Simulation summary

When Li<sub>3</sub>Bi (Fm-3m) (lattice parameters set to Li<sub>3</sub>Sb values) is calculated with r²SCAN+D3(BJ), the theoretical E<sub>g</sub> (direct) is 2.152 eV.
When Cd2PbS3 (I-4m2) is calculated with r²SCAN+rVV10, the theoretical E<sub>g</sub> (direct) is 1.578 eV.
When α-B (R-3m) (under biaxial strain of -1.6% in the (10-10) plane) is calculated with DFT-LDA, the theoretical E<sub>g</sub> (direct) is 1.732 eV. When B (amorphous) is measured, the smallest direct gap is 2.08 eV (298 K, onset of direct absorption, tentative assignment, 0.37 um film, optical absorption).
We ran BLYP on 4H-ZnS (P63mc) and found that its theoretical E<sub>g</sub> (direct) is 2.235 eV. In the lab, it shows a band gap of 3.85 eV (4H).
When Mg2Si (Fm-3m) (+1.5% uniaxial strain along [001]) is calculated with hybrid DFT (HSE06), the theoretical E<sub>g</sub> (direct) is 2.507 eV. Measurements on unstrained Mg2Si (Fm-3m) find a smallest direct gap of 2.17 eV (roughly, at 77 K, by reflectivity).
We ran DFT-LDA on SrI<sub>2</sub> (Fm-3m) and found that its theoretical E<sub>g</sub> (direct) is 2.737 eV.
We ran DFT (PBEsol) on GeSiC<sub>2</sub> (R3m) (under biaxial strain of -3.6% in the (11-20) plane, other dimensions fixed) (remark: doubtful: the gap is so narrow that the bands may be crossed or inverted) and found that its theoretical E<sub>g</sub> (direct) is 1.809 eV.
We ran GW (G0W0 from PBE) on AlBAs<sub>2</sub> (P-4m2) and found that its theoretical E<sub>g</sub> (direct) is 1.308 eV.